ordered Li₂S₀.₅Se₀.₅ (R3̄m); PBEsol; theoretical widest gap near the Fermi level: 2.865 eV; theoretical gap between filled and empty levels: 2.865 eV
CuPt-ordered InGaAs2 (R3m); HSEsol; theoretical widest gap near the Fermi level: 0.537 eV; theoretical gap between filled and empty levels: 0.537 eV; vs measured: Ga0.5In0.5As (alloy, F-43m): band gap = 0.72 eV (polycrystal, 300 K, direct, n = 5e16 to 2.5e18 cm-3, photoconductivity)
InAlO₃ (R32), Cd_In center, 1 in every 8 substituted; PBEsol; theoretical widest gap near the Fermi level: 2.271 eV; theoretical gap between filled and empty levels: 0.000 eV
ordered Mg₀.₂Hg₀.₈S (I4̄m2), P_S center (site 2 of 3), P doping level: 10%; HSE06; theoretical widest gap near the Fermi level: 0.668 eV; theoretical gap between filled and empty levels: 0.000 eV
2H-aluminium phosphide, Pb_Al center, 1 in every 18 substituted; rSCAN; theoretical widest gap near the Fermi level: 1.116 eV; theoretical gap between filled and empty levels: 0.000 eV; vs measured: undoped AlP (F-43m): band gap = 2.45 eV (300 K, indirect absorption edge)
Li₂AgAl₃O₆ (C2/m); HSE06@PBE; theoretical widest gap near the Fermi level: 4.128 eV; theoretical gap between filled and empty levels: 4.128 eV
ordered CdS₀.₇₅Se₀.₂₅ (P3m1), neutral V_S center (site 1 of 3), supercell size: 32 atoms; HSE03; theoretical widest gap near the Fermi level: 1.864 eV; theoretical gap between filled and empty levels: 1.864 eV
Li8TiO6 (P63cm); HSE06; theoretical widest gap near the Fermi level: 5.883 eV; theoretical gap between filled and empty levels: 5.883 eV
SiO2 (I41/amd), neutral Si vacancy, 30-atom cell; PBEsol; theoretical widest gap near the Fermi level: 5.572 eV; theoretical gap between filled and empty levels: 0.000 eV; vs measured: undoped SiO2 (hexagonal, P3121): band gap = 8.9 eV (direct)
MgHg2Zn3S6 (Cm), neutral Zn interstitial, 24-atom cell; HSE06@PBE; theoretical widest gap near the Fermi level: 1.512 eV; theoretical gap between filled and empty levels: 1.512 eV
ordered Cd₀.₅Zn₀.₅Ga₂O₄ (F4̄3m), neutral V_O center (next to 1 Cd and 3 Ga), supercell size: 28 atoms; PBE0@PBE; theoretical widest gap near the Fermi level: 2.454 eV; theoretical gap between filled and empty levels: 2.454 eV
Ba₂ZrSnO₆ (P4/mmm), Lu_Ba center, 1 in every 6 substituted; PBEsol; theoretical widest gap near the Fermi level: 1.848 eV; theoretical gap between filled and empty levels: 0.000 eV; vs measured: undoped BaZr0.5Sn0.5O3 (alloy, Pm-3m): band gap = 4.2 eV (UV-vis diffuse reflectance at room temperature)
MgCdZnO₃ (P1); HSEsol; theoretical widest gap near the Fermi level: 2.239 eV; theoretical gap between filled and empty levels: 2.239 eV
potassium metazirconate (Pnma); r2SCAN; theoretical widest gap near the Fermi level: 4.379 eV; theoretical gap between filled and empty levels: 4.379 eV
Zn₂Mn₃O₈ (P6₃mc), Al_Zn center (6-fold site), 1 in every 4 substituted; PBE; theoretical widest gap near the Fermi level: 0.839 eV; theoretical gap between filled and empty levels: 0.000 eV
lithium aluminum disulfide (P3m1); B3LYP; theoretical widest gap near the Fermi level: 3.052 eV; theoretical gap between filled and empty levels: 3.052 eV
SnPbSeTe (R3m); rVV10; theoretical widest gap near the Fermi level: 0.409 eV; theoretical gap between filled and empty levels: 0.409 eV
Ga2TeSe (P-6m2); HSE06; theoretical widest gap near the Fermi level: 0.892 eV; theoretical gap between filled and empty levels: 0.892 eV; vs measured: GaTe0.5Se0.5 (alloy, monoclinic, C2/m): band gap = 1.8 eV (nanostructure, photoluminescence)
LiSbSn2O6 (R3); HSE06; theoretical widest gap near the Fermi level: 2.343 eV; theoretical gap between filled and empty levels: 2.343 eV
B12AsP (R3m), neutral B vacancy (site 3 of 4), 56-atom cell; r2SCAN+D3(BJ); theoretical widest gap near the Fermi level: 0.747 eV; theoretical gap between filled and empty levels: 0.580 eV
ordered AlSe₀.₅S₀.₅, Cd_Al center (next to 1 Al and 3 S) in a sheet, Cd doping level: 12.5%; r2SCAN+D3(BJ); theoretical widest gap near the Fermi level: 1.599 eV; theoretical gap between filled and empty levels: 0.280 eV
In₂Ga₄AlP₇ (Imm2), neutral V_P center (site 4 of 7), supercell size: 28 atoms; LAK; theoretical widest gap near the Fermi level: 0.556 eV; theoretical gap between filled and empty levels: 0.000 eV
zinc blende cuprous chloride (F4̄3m), Se_Cl center, 1 in every 16 substituted; PBEsol+D3(BJ); theoretical widest gap near the Fermi level: 0.994 eV; theoretical gap between filled and empty levels: 0.000 eV; vs measured: undoped CuCl (F-43m): band gap = 3.31 eV
Ruddlesden–Popper Ba₃Zr₂O₇, neutral V_Zr center, supercell size: 24 atoms; HSEsol; theoretical widest gap near the Fermi level: 2.268 eV; theoretical gap between filled and empty levels: 0.000 eV; net spin moment of the cell: 4 μB; largest spin moment on one atom: 0.885 μB